Calculated properties

We ran HSE06@PBE on Bi1 Ge1 Sb3 Te7 (space group P3m1) (remark: doubtful: the step to a band edge, which was taken from another method's bands, may not hold here) and found that its calculated band gap is 0.4 eV. Experimentally, Pb0.5Sr0.5TiO3 (alloy) has an optical gap of 3.55 eV (film). When O6 Pb1 Sr1 Ti2 (space group P4/mmm) (at the lattice parameters of PbCaTi₂O₆) is calculated with r2SCAN, the calculated band gap is 1.9 eV. We ran PBE on Ga2 Ge4 Mn1 V17 (space group Pmm2) and found that its volume is 13 Å³ per atom. We ran Stillinger-Weber (force field) on ordered Hg₀.₂₅Zn₀.₇₅S (space group P3m1) and found that its lowest optical phonon at the zone centre (negative if imaginary) is 45.29 cm⁻¹. We ran LDA on L12 TiPt₃ (remark: doubtful) and found that its density of states within about 0.2 eV of the Fermi level is 0.473 states/eV per atom and its mean Fermi velocity is 2.435 10⁵ m/s. When sodium thioarsenate (space group I-43m) is calculated with LDA, the calculated band gap is 1.1 eV. When C1 Ge5 Sn2 (space group R3m) is calculated with GFN1-xTB (tight binding), the lowest optical phonon at the zone centre (negative if imaginary) is 29.56 cm⁻¹. We ran AM05 on ordered In₀.₆₂₅Ga₀.₃₇₅S (space group C2) and found that its volume is 24 Å³ per atom. As measured, FeN (F-43m) has a volume of 9.99 Å³/atom (diffraction). We ran CHGNet 0.3.0 (machine-learned potential) on rock salt iron mononitride (remark: not the ground state) and found that its volume is 8 Å³ per atom. When Al1 Ga1 In1 O6 Sc1 (space group R3) (-1.5% [0001] uniaxial strain) is calculated with HSE06, the calculated band gap is 5.1 eV. We ran PBE+U on K1 Mn3 Nb1 O9 (space group Pmn2₁) and found that its volume is 13 Å³ per atom. When scandium aluminate (space group R3c) is calculated with SevenNet-l3i5 (machine-learned potential), the lowest optical phonon at the zone centre (negative if imaginary) is 228.4 cm⁻¹.